First-principles data

SnNbS2Se2 (P-6m2), P = 2 GPa by HSE06+D3(BJ) → lowest zone-center optical phonon frequency (negative if imaginary) 31.42 cm⁻¹
Rb2SnMg2Te4 (C2/m) by GGA-PBEsol → lowest zone-center optical phonon frequency (negative if imaginary) 39.71 cm⁻¹, mean clamped-ion dielectric constant 7.222, isotropically averaged refractive index n(λ → ∞) 2.687
BiAg5Ba2Se2S4 (C2/m) by optB86b-vdW (remark: doubtful: it includes the strain energy of another functional's geometry) → enthalpy of formation -0.80 eV per atom
MgZr3N (Pm-3m) by r²SCAN → ν (Hill average) 0.276, longitudinal sound velocity v_l (polycrystalline) 6.357 km/s, polycrystalline shear wave velocity 3.538 km/s, Debye temperature Θ_D from the average sound velocity 443.8 K
PtCa6O8 (Fm-3m) by SCAN → hole effective mass (harmonic mean over directions) 2.062 m_0
Ga7N2P4As (R3m) by LDA (remark: doubtful: it includes the strain energy of another functional's geometry) → enthalpy of formation -0.30 eV per atom
InAlNa2H8 (Amm2) by r²SCAN (remark: doubtful) → hole effective mass (harmonic mean over directions) 1.503 m_0
t-NbLaO4 by TM → average volume per atom 14.0 A^3/atom [measured: NbLaO4 (C2/c): volume = 13.85 Å³/atom (diffraction)]
ordered Si0.5Ge0.5 (Imm2), P = 2 GPa by r²SCAN → a 3.891 Å, cell parameter along the b axis 6.717 Å, c 6.727 Å, ρ 3.805 g/cm^3, ⟨d_NN⟩ 2.360 Å, shortest Si–neighbor distance in the first coordination shell 2.352 Å
ZnBeS2 (R3m), (0001) plane strained biaxially by +0.8% by PBEsol on HSE06 bands with spin–orbit coupling → directionally averaged electron mobility at 300 K 152.1 cm²/Vs, average in-plane electron mobility at 300 K (strain plane) 144.6 cm²/Vs, μ_n (300 K, normal to strain plane) 167.2 cm²/Vs, directionally averaged hole mobility at 300 K 61.12 cm²/Vs, mean in-plane hole mobility at 300 K (plane of strain) 76.31 cm²/Vs, μ_h (300 K, perpendicular to the strained plane) 30.76 cm²/Vs
In3Ga2P2Sb3 (R3m), +0.5% uniaxial strain along [0001] by r²SCAN → lowest zone-center optical phonon frequency (negative if imaginary) 29.20 cm⁻¹
Fe2Co2Ni3Pt (Fmmm) by GGA-PBEsol → ρ 11.01 g/cm^3, ⟨d_NN⟩ 2.498 Å, a 7.051 Å, cell parameter along the b axis 7.079 Å, c 7.258 Å, mean bond length at the Ni site for 12-fold coordination 2.521 Å